Computed values

## FeP4 [P2_1/c, No. 14]
DFT (r2SCAN) results
hole mass (at 22° from [10−1]): 0.60 m_e
hole mass (along b): 0.80 m_e
hole mass (along [101]): 1.2 m_e

## Ba2Ir3RhSb4 [P-4m2, No. 115]
DFT (r2SCAN) results
resistivity times mean free path along worst axis: 80.6 ×10⁻¹⁶ Ω m²
spin polarisation of current: 7 %

## Bi2S3 [C2/m, No. 12]
r2SCAN+rVV10 results
mean electron mass: 0.38 electron masses
observed: Bi2S3 (Pnma): electron mass 0.76 m_e (polycrystal, 3.4e+19 carriers per cm³, 295 K)

## NaZn(SO4)F [C2/c]
DFT (r2SCAN) results
electrons per atom (filled shells, Zn 3d): 10
band centre from the valence band top (filled shells, Zn 3d): -3.58 eV
electrons per atom (filled shells, S 3p): 1.2
band centre from the valence band top (filled shells, S 3p): -6.14 eV
electrons per atom (filled shells, O 2p): 5.0
band centre from the valence band top (filled shells, O 2p): -2.87 eV